Within r²SCAN, Na2MnSiO4 (Pc) is found to have a largest spin moment on one atom of 4.178 μB.
The (110) surface of tetragonal Cu$_{3}$Ag$_{7}$ (#123) (6.0 Å thick layer) was studied in HSE06 (remark: doubtful), where its density of states within about 0.2 eV of the Fermi level equals 0.204 states/eV per atom.
Within PBEsol, orthorhombic barium uranate (#57) is found to have an energy of formation of -3.23 eV per atom. Experimentally, BaUO4 (Pbcm) has a formation enthalpy of -1988 kJ/mol.
Within HSE06, the (010) surface of Y2Fe2CSn2 (C2/m) (8.1 Å film) is found to have a theoretical band gap of 0.00 eV.
Within PBEsol, a (100)-cut slab of AgMgRbTe$_{2}$ (roughly 9 angstroms thick) is found to have an ionization potential of 4.26 eV.
A Co atom occupying a Mn lattice site (Co$_{\mathrm{Mn}}$) in cubic AlMnNb$_{6}$ (#200) (site fraction 1/4) was studied in r²SCAN, where its lattice constant a equals 5.119 Å, its mean distance from the doped site to its 12 nearest neighbours equals 2.852 Å and its change in volume per atom equals -0.043 %.
monoclinic Fe$_{4}$Nb$_{2}$Zr$_{2}$AsP$_{3}$ (#6) was studied in MS0, where its density of states within about 0.4 eV of the Fermi level equals 0.588 states/eV per atom.
A Ti atom occupying a Zr lattice site (Ti$_{\mathrm{Zr}}$) (next to 3 C and 3 N) in monoclinic Zr$_{2}$Hf$_{5}$C$_{3}$N$_{4}$ (#8) (site fraction 1/6) was studied in optPBE-vdW, where its density of states within about 0.4 eV of the Fermi level equals 0.255 states/eV per atom.
Within LDA, a 2D sheet of Ga$_{3}$In$_{3}$STe$_{5}$ (remark: doubtful) is found to have an electron affinity of 4.25 eV.
monoclinic Sn$_{3}$Ti$_{2}$S$_{6}$Se$_{4}$ (#12) was studied in vdW-DF-cx, where its density of states within about 0.4 eV of the Fermi level equals 0.252 states/eV per atom.
The (110) surface of monoclinic SrSbO$_{2}$Cl (#11) (10.5 Å thick layer) was studied in BEEF-vdW (remark: doubtful: it includes the strain energy of another functional's geometry), where its surface energy equals 0.38 J/m².
A neutral P-on-Al antisite (P$_{\mathrm{Al}}$) (site 1 of 4) in tetragonal Al$_{7}$PSb$_{6}$ (#119) (28-atom supercell, referenced to the pure elements) was studied in PBEsol, where its defect formation energy equals 1.73 eV.
Within HSE06, the (100) surface of triclinic Bi$_{2}$HgSn$_{2}$ (#2) (4.4 Å thick layer) (remark: doubtful: it includes the strain energy of another functional's geometry) is found to have a surface energy of 0.27 J/m².
A (110)-cut slab of Sn$_{4}$Zn$_{2}$Sr$_{3}$ (thickness: approx. 9 Å, indexing: ordered cell, substitution: Ge for outermost Sn) was studied in PBEsol, where its work function equals 3.07 eV.
Within PBEsol, the (110) surface of orthorhombic BiSn$_{2}$Sr$_{2}$ (#65) (4.4 Å thick layer) is found to have a density of states within about 0.2 eV of the Fermi level of 1.133 states/eV per atom.
Ni10AlGaAs2 (I4/mmm) was studied in HSE06 (remark: doubtful: it includes the strain energy of another functional's geometry), where its energy of mixing from Ni5GaAs and Ni5AlAs in the P4/mmm structure equals 0.669 meV/atom.
A neutral H interstitial in IrB (P63/mmc) (32-atom cell) was studied in r²SCAN, where its largest shift of a host atom equals 0.053 Å.
Within r²SCAN, a Sb atom occupying a Se lattice site (Sb$_{\mathrm{Se}}$) (3-fold site) in a sheet of zirconium triselenide (x_Sb = 8.33%) (remark: doubtful: the cells may differ in a second way, such as a distortion that only some of them made, so their differences needn't come from the stated change) is found to have a work function of 5.40 eV.
An In atom occupying a Co lattice site (In$_{\mathrm{Co}}$) in full-Heusler AlFeCo$_{2}$ (site fraction 1/16) was studied in PBEsol+DMFT, where its largest lasting moment of a d shell in the paramagnet equals 2.526 μB and its largest instantaneous moment of a d shell equals 2.744 μB.
Within optPBE-vdW, orthorhombic GaMn$_{2}$ (#69) is found to have a net moment of 1.99 μB per atom. Experimentally, GaMn2 (D022, I4/mmm) has a saturation moment per atom of 0.47 μB.
Within SevenNet-0 (machine-learned potential), the neutral In vacancy (V$_{\mathrm{In}}$) in rhombohedral GaIn$_{6}$N$_{7}$ (#148) (28-atom supercell, referenced to the pure elements) is found to have a defect formation energy of 0.46 eV.
The neutral Te self-interstitial (Te$_{\mathrm{i}}$) in triclinic ZnCd$_{6}$Se$_{3}$Te$_{4}$ (#1) (calculated in a cell of 28 atoms) was studied in PBEsol, where its theoretical widest gap near the Fermi level equals 0.394 eV and its theoretical gap between filled and empty levels equals 0.394 eV.
Within optB88-vdW, the neutral Se vacancy (V$_{\mathrm{Se}}$) in a sheet of TaSSe (36-atom supercell, referenced to the pure elements) (remark: doubtful: it includes the strain energy of another functional's geometry) is found to have a defect formation energy of 1.47 eV.
Zn substituting for Ge (site 1 of 2) in Ge3N4 (P31c) (1 in 12) was studied in GAM, where its net spin moment of the cell equals 2 μB and its largest spin moment on one atom equals 0.434 μB.
Within r²SCAN, neutral H in an interstitial position (H$_{\mathrm{i}}$) in orthorhombic GaK (#62) (calculated in a cell of 32 atoms) is found to have a largest shift of a host atom of 0.163 Å.
A Ni atom occupying a Rh lattice site (Ni$_{\mathrm{Rh}}$) in a sheet of RhSbS$_{3}$ (site fraction 1/8) was studied in optPBE-vdW (remark: doubtful: it includes the strain energy of another functional's geometry), where its substitution energy equals 0.62 eV.
The neutral F vacancy (V$_{\mathrm{F}}$) (site 3 of 3) in monoclinic CsHPtF$_{6}$ (#5) (calculated in a cell of 36 atoms) was studied in r2SCAN+rVV10, where its net spin moment of the cell equals 1 μB and its largest spin moment on one atom equals 0.567 μB.
An In atom occupying an Al lattice site (In$_{\mathrm{Al}}$) in monoclinic AlZnTi$_{3}$ (#15) (site fraction 1/6) was studied in HSE06, where its substitution energy equals 0.32 eV.
The (110) surface of SrCaSi (F-43m) (5.2 Å film) was studied in HSE06, where its ionization potential equals 3.01 eV.
Within SOGGA, orthorhombic V$_{2}$CaO$_{5}$ (#59) (remark: not the ground state) is found to have a theoretical widest gap near the Fermi level of 1.784 eV and a theoretical gap between filled and empty levels of 0.241 eV.
Within r2SCAN+rVV10, the (110) surface of tetragonal CoRu$_{3}$WSi$_{5}$ (#99) (8.2 Å thick layer) (remark: doubtful: the k-mesh, or the interpolation on it, may be too coarse) is found to have a work function of 4.89 eV.
A (100)-cut slab of Mo$_{2}$Y$_{2}$Ge$_{2}$C (thickness: approx. 9 Å, indexing: ordered cell, substitution: Cr for outermost Mo) was studied in PBEsol, where its density of states within about 0.2 eV of the Fermi level equals 0.673 states/eV per atom, its spin polarisation near the Fermi level equals 17.96 % and its largest spin moment on one atom equals 2.328 μB.